Calculated properties

With TASK, we obtain for SeSn₃Te₃Zn in Amm2 (remark: doubtful) an electron band mass of 0.20 m_0.
Calculations on ordered Mg₀.₄Zn₀.₆Te in I4̄m2 with DFT (r2SCAN) yield a lowest ω_opt(Γ) (< 0 if imaginary) of 35.05 cm⁻¹, a mean clamped-ion dielectric constant of 6.544, a long-wavelength refractive index n∞ averaged over polarisation directions of 2.558 and an extraordinary minus ordinary refractive index of -0.037.
With PBEsol+DMFT, we obtain for La₂TeTi in R3̄m (cell parameters taken from La₂IrTe) a largest long-lived d-shell local moment in the paramagnetic state of 1.577 Bohr magnetons, an instantaneous d-shell moment (maximum over sites) of 2.092 Bohr magnetons and a quasiparticle mass renormalization of 2.555.
With MACE-MPA-0 (machine-learned potential), we obtain for Mo₃Ta₄ in I4/mmm an elastic constant C44 of 50.61 GPa, a Poisson's ratio (Voigt–Reuss–Hill average) of 0.368, a longitudinal sound velocity vl (polycrystalline) of 5.060 km/s, a polycrystalline transverse sound velocity of 2.311 km/s and a θD from elastic constants of 301.4 K.
Calculations on YScIn2N4 in P4/mmm (+3.6% biaxial strain in the (001) plane, other dimensions held) with rSCAN yield an energy relative to the unstrained structure of 38.59 meV per atom and a mean in-plane stress σ∥ (positive = tensile) of 11.90 GPa.
Calculations on GeSi₅ in P3m1 with DFT (LDA) yield a lowest ω_opt(Γ) (< 0 if imaginary) of 86.69 cm⁻¹.
With MACE-MPA-0 (machine-learned potential), we obtain for AuGaHf in F4̄3m a V/N of 20.6 Å³ per atom.
With r²SCAN+D3(BJ), we obtain for GeS₆Sc₂Si in R3 (cell parameters taken from Sc₂SiGeSe₆) a lowest ω_opt(Γ) (< 0 if imaginary) of 102.5 cm⁻¹.
Calculations on B₂CaO₆Zr in R3̄c with DFT-PBEsol yield an E_form of -2.98 eV per atom.
With DFT-PBEsol, we obtain for MoC in Cmcm (remark: without LO-TO splitting) a highest optical phonon frequency at Γ of 564 cm⁻¹.
Calculations on Bi₄CdGa₄Te in R3m ((112̄0) in-plane biaxial strain of +3%) with DFT (r2SCAN) yield a cell length a of 4.597 Å, a lattice constant c of 57.20 Å, a mass density of 6.612 g/cm3, an average nearest-neighbor distance of 2.774 Å, a shortest Cd–X distance (X in the first shell) of 2.875 Å and a maximum first-shell bond length around cadmium of 2.932 Å.
With MACE-MPA-0 (machine-learned potential), we obtain for As₂Mg₄O in I4/mmm a bulk modulus B of 80 GPa.
Calculations on Bi2SeO6 in Ccce with MACE-MPA-0 (machine-learned potential) (remark: without LO-TO splitting) yield a highest optical phonon frequency at Γ of 773 cm⁻¹.
With DFT (LDA), we obtain for ordered Cs₀.₅Na₀.₅S in Imm2 a V/N of 33.1 Å³ per atom.
With HISS+SOC, we obtain for GeLuRu₂Si in Fmm2 a theoretical energy gap of 0.00 eV.
With PET-OMat-S (machine-learned potential), we obtain for CoAl4 in I4/mmm (+1.12% shear strain between [110] and [001]) an energy relative to the unstrained structure of 0.081 meV per atom and a shear component of the stress tensor of 0.184 GPa.
Calculations on 2-MnP₄ with PBEsol+DMFT yield a largest long-lived d-shell local moment in the paramagnetic state of 0.072 Bohr magnetons and an instantaneous d-shell moment (maximum over sites) of 1.685 Bohr magnetons.
Experiment gives unstrained CuNiSb2 (P-3m1) a volume of 18.26 Å³/atom (diffraction). Calculations on CuNiSb₂ in P3̄m1 ((112̄0) in-plane biaxial strain of -2%) with DFT-PBEsol yield a V/N of 17.5 Å³ per atom.
When MgPd (Pm-3m) is measured, the volume is 15.78 Å³/atom (diffraction). With PET-OMAD-S (machine-learned potential), we obtain for MgPd in R3̄m a V/N of 15.5 Å³ per atom.
Calculations on MgSTe₃Zn₃ in Pm with hybrid DFT (HSE06) yield a cell length a of 7.371 Å, a length of lattice vector b of 4.260 Å, a lattice constant c of 7.437 Å, a mass density of 4.781 g/cm3, an average nearest-neighbor distance of 2.530 Å and a ∠(a, c) of the conventional cell of 109.1 degrees.
Calculations on Ge₆O₈Si in F4̄3m with MACE-MPA-0 (machine-learned potential) yield a V/N of 16.0 Å³ per atom.
Calculations on SrMgAu2Al2 in P-3m1 with hybrid DFT (HSE06) yield a bulk modulus B of 65 GPa.
Calculations on Sc4GaN5 in R-3m with PET-MAD-S 1.6 (machine-learned potential) yield a V/N of 10.9 Å³ per atom.
With HSE12s, we obtain for IrMoO₆Ru in P3m1 ((0001) in-plane biaxial strain of +0.5%) a net spin moment of 0.16 Bohr magnetons per atom.